Computed values

r2SCAN predicts that cubic MgGd3O (space group Pm-3m) has a largest atomic moment of 7.09 μB, a magnetisation of 0.00 T, a size of the spin polarisation at Fermi level of 0.00 % and a lead of parallel spins over the best other order of -37 meV per magnetic atom.
HSE06 gives LiBiSi2O6 (space group C2/c) a volume of 11.8 Å³/atom.
HSE06 predicts that trigonal Mo2TeS3 (space group P3m1) has a computed band gap of 0.68 eV.
r2SCAN predicts that tetragonal Y4SiS3 (space group I4/mmm) has a root-mean-square Fermi velocity of 7.38 10⁵ m/s, a plasma frequency along a of 4.72 eV, a plasma frequency along b of 4.72 eV and a plasma frequency along c of 3.93 eV.
r2SCAN0, of the electrons alone, at long wavelengths predicts that monoclinic Ca(BrO3)2·H2O (space group P2_1/c) has a birefringence of 0.058 and a refractive index of 1.621.
HSE06 gives AgGaCr4S8 (space group F-43m) a highest vibration at Γ, without the longitudinal shift, in HSE06 of 404 cm⁻¹, a strength of the strongest infrared line in HSE06 of 2293 km/mol per formula unit, a strength per volume of all the infrared lines in HSE06 of 14.30 km/mol per Å³, a share of the strongest infrared line in the strength of all, in HSE06 of 62 % and a frequency of the strongest infrared line in HSE06 of 355 cm⁻¹.
rev-vdW-DF2 predicts that LaNbSi (space group P4/nmm) has a net moment of 0.00 μB/atom.
r2SCAN gives orthorhombic Ag7Cs3 (space group Cmmm) a bulk modulus of 31 GPa.
r2SCAN predicts that trigonal Zn2CaAs2 (space group P-3m1) (temperature: 300) has a lattice thermal conductivity along c at 300 K by the Boltzmann equation in r2SCAN of 3.31 W/(m K).
r2SCAN+rVV10 predicts that tetragonal RhSc4 (space group I4/m) has a bulk modulus of 71 GPa.
r2SCAN predicts that CaIn10O16 (space group R3m) has a lattice thermal conductivity along a at 300 K by the Boltzmann equation in r2SCAN of 5.88 W/(m K), a lattice thermal conductivity along b at 300 K by the Boltzmann equation in r2SCAN of 5.88 W/(m K), a lattice thermal conductivity along c at 300 K by the Boltzmann equation in r2SCAN of 5.32 W/(m K), a free path beyond which half of the heat is carried at 300 K by the Boltzmann equation in r2SCAN of 55.1 nm, a mean lattice thermal conductivity with one isotope of each element at 300 K by the Boltzmann equation in r2SCAN of 5.70 W/(m K) and a share of the heat-carrying phonons' scattering that is by four-phonon collisions at 300 K by the Boltzmann equation in r2SCAN of 4.6 %.
r2SCAN, for the best-conducting or the mean polarisation gives tetragonal AlNi6Si (space group P4/mmm) (remark: above a zero of ε1 at 0.33 eV that is too damped to count) an energy of the lowest plasmon for the best-conducting or the mean polarisation of 19.71 eV.
a photodiode's simulation (drift-diffusion, with HSE06's gap and AMSET on r2SCAN's bands) predicts that yellow-phase rubidium tin iodide has a bandwidth-efficiency product of 0.00 GHz and a quantum efficiency at 670 nm of 0.00 %.
r2SCAN predicts that hexagonal InPdSm (space group P-62m) has a density of 9.13 g/cm³, an energy above competing phases of -41 meV/atom and a states at Fermi level of 0.88 per eV per atom.
r2SCAN gives trigonal Ba2KAs (space group P-3m1) (remark: the magnetic order is undecided) a net moment of 0.18 μB/atom.
r2SCAN predicts that orthorhombic VGdB4 (space group Pbam) has a density of 6.85 g/cm³, an energy above competing phases of 7 meV/atom, a cohesive energy of 6.28 eV/atom and a states at Fermi level of 0.21 per eV per atom.
HSE06 gives rhombohedral Ti3La4O12 (space group R-3) a computed least direct gap of 4.57 eV and a computed band gap with spin-orbit coupling of 4.55 eV. In experiments on it, the band gap is 3.95 eV (powder, diffuse reflectance onset).
r2SCAN gives hexagonal ZnMg2LaP3 (space group P6_3/mmc) an energy of formation of -1.00 eV/atom.
r2SCAN gives orthorhombic Zn2Na2Si2O7 (space group Ama2) a shear modulus of 41 GPa and a Young's modulus of 103 GPa.
r2SCAN predicts that chalcopyrite lithium indium diselenide (space group I-42d) has a volume of 26.3 Å³/atom.
Boltzmann equation in r2SCAN+U gives trilayer nickelate La438 a share of the lattice thermal conductivity that is tunnelling between modes at 300 K by the Boltzmann equation in r2SCAN+U of 9.07 % and a mean width of the phonons, as a share of their frequency, at 300 K by the Boltzmann equation in r2SCAN+U of 2.93 %.
optB86b-vdW gives orthorhombic CuCa2 (space group Pnma) a volume of 29.3 Å³/atom.
r2SCAN+rVV10 predicts that trigonal Ba2TeI2 (space group P-3m1) has a shear modulus of 8 GPa and a Young's modulus of 20 GPa.
r2SCAN+rVV10 predicts that B3 beryllium telluride has a hydrostatic piezoelectric coefficient of 0.0 pC/N, a largest piezoelectric shear coefficient of 4.2 pC/N and a largest coupling of a shear thickness vibration of 1.3 %.
r2SCAN predicts that tetragonal Ni7Co4Fe (space group P4/mmm) has a density of 9.09 g/cm³, an energy above competing phases of 15 meV/atom, a cohesive energy of 4.72 eV/atom and a states at Fermi level of 0.71 per eV per atom.
r2SCAN+rVV10 gives rhombohedral AgAsSe2 (space group R-3m) a highest plasma frequency of any direction of 0.37 eV.
perturbation theory (r2SCAN) predicts that SnSi2Te6 (space group C2/c) has an electronic permittivity, as AMSET was given it of 10.0.
r2SCAN predicts that a (241)-oriented monoclinic Zr2Sc6N surface (space group C2/c) has a work function of 3.43 eV.
r2SCAN gives a (101)-oriented orthorhombic CuCo2Ge2 surface (space group Pnma) a surface energy of 1.30 J/m2.
r2SCAN predicts that a (321)-oriented tetragonal GaTa4Si surface (space group I422) has a surface energy of 2.85 J/m2.
r2SCAN predicts that rhombohedral Re2C (space group R3m) has an energy of formation of 0.05 eV/atom.
r2SCAN gives orthorhombic Os2Ge3 (space group Pbcn) an energy of formation of -0.06 eV/atom.